| Crystal | Symmetry | Case | measured | Functional | Remark | Volume [Å³/atom] |
|---|---|---|---|---|---|---|
| YScCu2Te4 | P2/m | - | - | DFT (PBEsol) | - | 26.0 |
| Ba4Pt | Pm-3m | +0.75% biaxial strain in the (001) plane | - | PET-MAD-S 1.6 (machine-learned potential) | - | 51.2 |
| Cd5HgS5Te | P3m1 | at 2 GPa | - | MS0 | - | 26.2 |
| Tl4Se5Te | I4/m | at 0.5 GPa | - | DFT (PBEsol) | - | 26.5 |
| Magnéli phase Ti9O17 | - | +1% biaxial strain in the (010) plane | unstrained Ti9O17 (P-1): volume 10.53 Å³/atom (diffraction) | PET-OMat-S (machine-learned potential) | - | 10.9 |
| Sc4FeCo3 | P4/mmm | - | - | DFT (PBEsol) | - | 14.5 |
| MgVF6 | C2/m | +1% biaxial strain in the (100) plane | - | DFT (PBEsol) | - | 13.7 |
| TiO2 | P63/mmc | at 6 GPa | TiO2 (P42/mnm) at ambient pressure: volume 10.39 Å³/atom (diffraction) | LAK | - | 23.4 |
| Cs2NaMnH6 | P-3m1 | spins parallel | - | WC | - | 18.6 |
| Cu2CdSnSe3Te | Amm2 | - | - | DFT (PBEsol) | - | 25.4 |
| Fe2CoB2 | Immm | at 10 GPa | - | SevenNet-0 (machine-learned potential) | - | 8.4 |
| PbLaFeSnO6 | Pc | - | - | CAM-B3LYP | not the ground state | 12.9 |
| TiPt3Au2 | Cmmm | - | - | BEEF-vdW | - | 16.5 |
| CdMnTe2 | Cm | - | - | SevenNet-0 (machine-learned potential) | - | 34.1 |
| Sr2SnH8 | C2/m | +1% biaxial strain in the (001) plane | - | HSE06 hybrid DFT | - | 14.9 |
| BeHgZn3Se5 | C222 | C2 order with 40% unlike pairs | - | HSE06 hybrid DFT | - | 22.9 |